DFT results

## tin lead oxide Sn3Pb5O12 (P1), +1% biaxial strain in (001), no Poisson relaxation
HSE06 hybrid DFT results
calculated band gap: 1.6 eV

## magnesium mercury zinc telluride Mg2HgZn3Te6 (P3m1)
N12-SX results
calculated band gap: 1.4 eV

## strontium indium lead chloride SrIn2PbCl6 (R3)
HSE06 hybrid DFT results
calculated band gap: 4.1 eV

## SrCaPtCu intermetallic (F-43m), cell parameters taken from SrCaPtAu
HISS+SOC results
calculated band gap: 0.0 eV

## PbSiGe2 (Pmm2)
HSE06 hybrid DFT results
calculated band gap: 0.0 eV

## TiMo3CN3 (Pm-3m), cell parameters taken from TiNb3CN3
DFT (PBEsol) results
calculated band gap: 0.0 eV

## Sr2Ga2Si2PN5 (P1), cell parameters taken from Sr2Al2Si2PN5
DSH results
calculated band gap: 4.1 eV

## Sr2Sb2O2S3 (C2/m), +1.2% equibiaxial strain in (001)
DD-RSH-CAM results
calculated band gap: 1.7 eV
measured: unstrained Sr2Sb2O2S3 (P21/c): band gap = 2.44 eV (powder, diffuse reflectance)